Simulation summary

GGA-PBE predicts that γ-ZrH (under 12 GPa pressure) has a volume of 12.0 Å³ per atom. In experiments on ZrH (P42/mmc) at ambient pressure, the volume is 13.01 Å³/atom (diffraction).
GGA-PBE predicts that InAl$_3$As$_4$ in No. 215 (uniaxial strain ε = +0.75% along [001]) has a volume of 25.0 Å³ per atom.